## Ni12 Si7 Zr2 [P-3, #147], under biaxial strain of -2.4% in the (11-20) plane
HSEsol results
near-Fermi-level density of states (DOS, window half-width ≈ 0.4 eV): 0.346 states/eV per atom

## Re5Si [Cmmm]
AM05 results
mean atomic volume: 14.2 Å³/atom

## Al1 Ir1 Ta1 Tc1 [P4/nmm, #129]
DFT-PBEsol results
energy relative to the F-43m ordering: 14.66 meV atom⁻¹

## Cu2CdSnSeTe3 [Cm]
DFT-r2SCAN results
enthalpy of formation: -0.31 eV/atom

## AlAsO4 [C2221], -1% biaxial strain in the (001) plane
DFT-r2SCAN results
electron band mass: 0.53 m_0

## Ru6Al5Ga3 [Pm]
DFT-r2SCAN results
mean first-shell distance at the Ru site: 2.701 Å

## In2Ga2BAs5 [R3m], -1.5% biaxial strain in the (0001) plane
MACE-MPA-0 (machine-learned potential) results
mean atomic volume: 23.7 Å³/atom

## Ga1 Ge1 Na1 Se4 [I-4, #82]
DFT-r2SCAN results
calculated Eg (direct): 2.583 eV

## Gd1 Na1 Se2 [R-3m, #166]
HSEsol results
mean atomic volume: 25.5 Å³/atom

## Al6 Cu1 Ni1 Pt2 [P3m1, #156]
MACE-MPA-0 (machine-learned potential) results
lowest ω_opt(Γ) (< 0 if imaginary): 78.75 cm⁻¹

## Cs6 O1 Se2 [P-3m1, #164], at p = 1.5 GPa
DFT-HSE06 results
calculated Eg: 3.02 eV

## Ta4Cr2C3 [P3m1]
r²SCAN+rVV10 results
enthalpy of formation: -0.40 eV/atom

## Al4 Br1 Cl1 I2 Se4 [P1, #1]
HSE06+D3 results
mean atomic volume: 32.0 Å³/atom

## Gd2CuO4 [I4/mmm]
DFT-PBEsol results
calculated Eg: 0.00 eV
expt.: optical gap 1.36 eV

## Y3ScO6 [R-3]
vdW-DF2 results
calculated Eg: 4.70 eV

## Ge1 Hf1 Ru4 Zn2 [P4/mmm, #123]
DFT-r2SCAN results
near-Fermi-level density of states (DOS, window half-width ≈ 0.2 eV): 0.920 states/eV per atom
VRH shear modulus G: 97.28 GPa
Hill Young's modulus EH: 253.5 GPa
single-crystal elastic constant C11: 351.4 GPa
single-crystal elastic constant C12: 120.3 GPa
single-crystal elastic constant C13: 167.6 GPa

## Cu3 Mo1 Se4 [P-43m, #215]
PET-OMat-S (machine-learned potential) results
mean atomic volume: 22.0 Å³/atom

## Mg1 O4 Sr1 [C2/m, #12], at p = 12 GPa
DFT-r2SCAN results
calculated Eg: 2.38 eV

## CH3SiNO [Pnma], at 2 GPa
rVV10 results
lowest ω_opt(Γ) (< 0 if imaginary): 64.27 cm⁻¹

## C38H40Cl6N6O2S2 [P-1, #2]
rVV10 results
orientationally averaged effective hole mass (harmonic average): 0.990 m_0

## C6H4S4 [P2_1/c, #14], at p = 6 GPa
r²SCAN+D3(BJ) results
distance from S to its farthest first-shell neighbor: 1.737 Å
relative volume variation: -19.56 %

## Co1 Ge4 Ni2 [R-3m, #166]
GAM results
mean atomic volume: 14.7 Å³/atom

## Cu3 Pd4 Sn2 [C2/m, #12]
PET-OMat-S (machine-learned potential) results
K0: 139 GPa

## α′-CoFe, under biaxial strain of +4.5% in the (110) plane
DFT-r2SCAN results
mean atomic volume: 12.2 Å³/atom
expt.: unstrained CoFe (Pm-3m): volume 11.66 Å³/atom (diffraction)

## Cu1 Hf4 Mn1 [P4/mmm, #123]
DFT-r2SCAN results
magnetization M: 0.37 Bohr magnetons per atom

## MgBeSi2As4 [I-4]
DFT-r2SCAN results
mean atomic volume: 21.2 Å³/atom

## Cu1 Mg2 Sc1 Se4 [I-4, #82], at p = 6 GPa
DFT-HSE06 results
calculated Eg (direct): 3.348 eV
orientationally averaged effective hole mass (harmonic average): 1.465 m_0

## Eu3 Se1 Sn1 Te3 [R3m, #160]
DFT-HSE06 results
magnetization M: 2.62 Bohr magnetons per atom

## Gd3 Si7 [Cmmm, #65]
DFT-r2SCAN results
enthalpy of formation: -0.34 eV/atom

## Al1 Au6 Ba2 Tl5 [Pm, #6]
DFT-HSE06 results
calculated Eg: 0.00 eV

## CdHg3S3Te [R3m]
N12 results
single-crystal elastic constant C44: 13.87 GPa
Poisson's ratio (Voigt–Reuss–Hill average): 0.356
longitudinal wave velocity of the polycrystalline aggregate: 3.183 km s⁻¹
polycrystalline transverse sound velocity: 1.505 km s⁻¹
ΘD (elastic): 166.4 K

## RbAgSiF6 [P312]
DFT-PBEsol results
single-crystal elastic constant C33: 24.15 GPa
single-crystal elastic constant C44: 10.97 GPa
longitudinal wave velocity of the polycrystalline aggregate: 3.248 km s⁻¹